According to PBEsol, Zr2HfSiC4 in P3m1 has a volume of 14.6 Å³ per atom. According to PET-OMat-S (machine-learned potential), epsilon-tungsten semicarbide has a volume of 12.7 Å³ per atom. At the PBEsol level, Cu2PbSr3O6 in P-1 (ordered P-1 structure with 44% unlike-atom pairs) shows a volume of 14.3 Å³ per atom. At the r2SCAN level, Be2Cd3Se4Te in R3m shows a volume of 25.2 Å³ per atom. According to PET-OMAD-S+D3(BJ) (machine-learned potential), C4S6 in P2_1/c (external pressure of 3 GPa) has a volume of 14.7 Å³ per atom. At the PBEsol level, rhombohedral potassium niobium oxide (-1% isotropic strain within the (10-10) plane) shows a volume of 12.7 Å³ per atom. In experiments on unstrained KNbO3 (P4mm), the volume is 12.98 Å³/atom (diffraction). According to r2SCAN, AuHfB4 in P6/mmm has a volume of 10.5 Å³ per atom. According to optPBE-vdW, Si3N in Cmmm (external pressure of 4.5 GPa) has a volume of 23.0 Å³ per atom. At the PBEsol level, Mn4NO in I4_1md (remark: not the ground state) shows a volume of 10.0 Å³ per atom. According to EAM (force field), PtAg15 in P-6m2 has a volume of 16.9 Å³ per atom. According to PBEsol, GaPt2Hg2 in P4/mbm has a volume of 18.1 Å³ per atom. According to rMS-RPBEl, Ga4AlNP4 in R3m (-1.5% isotropic strain within the (0001) plane) has a volume of 18.1 Å³ per atom. At the r2SCAN-L level, Ni2AuIn2 in P3m1 shows a volume of 17.2 Å³ per atom. At the PET-MAD-S 1.6 (machine-learned potential) level, Cu3Au-type SnPt3 shows a volume of 16.2 Å³ per atom. Measurements on it find a volume of 16.00 Å³/atom (diffraction). According to PET-OMat-S (machine-learned potential), Na2CdMnCl6 in R3 has a volume of 24.4 Å³ per atom. At the PET-OMat-S (machine-learned potential) level, YGaN2 in P3m1 (at 3 GPa) shows a volume of 14.8 Å³ per atom. According to r2SCAN, Na2RbCsSeS in C2 has a volume of 30.7 Å³ per atom. According to HSE06+D3, CHN in I4mm (external pressure of 4 GPa) has a volume of 10.3 Å³ per atom. At the PET-MAD-S 1.6 (machine-learned potential) level, InZnY2 in Amm2 shows a volume of 25.8 Å³ per atom. At the PET-MAD-S 1.6 (machine-learned potential) level, WLa4As2Te in P2/m shows a volume of 30.3 Å³ per atom. At the MACE-MPA-0 (machine-learned potential) level, SrScO3 in Pm-3m shows a volume of 14.0 Å³ per atom. At the PBEsol level, SnInCo in P4mm (external pressure of 4 GPa) shows a volume of 17.6 Å³ per atom. According to HSE06, Mg2NiCu in Fm-3m has a volume of 14.7 Å³ per atom. According to rev-vdW-DF2, InLaS3 in Cmc2_1 has a volume of 28.2 Å³ per atom. At the PBEsol level, PdGe (palladium monogermanide) in F-43m shows a volume of 21.3 Å³ per atom. As measured, PdGe (Pnma) has a volume of 15.75 Å³/atom (diffraction). According to rigid-ion Morse (force field), orthorhombic CaZrO3 in Pnma (+0.8% uniaxial strain along [010]) has a volume of 13.0 Å³ per atom. Experiment gives unstrained CaZrO3 (Pnma) a volume of 12.87 Å³/atom (diffraction). According to PBEsol, NbSr4Sb3O14 in Cm (+2% isotropic strain within the (001) plane) has a volume of 14.4 Å³ per atom. According to rev-vdW-DF2, Bi2In2Se5 in P-3m1 has a volume of 27.4 Å³ per atom. According to r2SCAN, BePb3SSe3 in Cm has a volume of 27.8 Å³ per atom. According to PBEsol, VHf2ScC4 in P2/m (-4.5% isotropic strain within the (010) plane) has a volume of 10.5 Å³ per atom. At the PBEsol level, GaPt2Mg in Fm-3m shows a volume of 14.8 Å³ per atom. According to MACE-MPA-0 (machine-learned potential), FeGe2SeTe2 in C2/m has a volume of 23.5 Å³ per atom.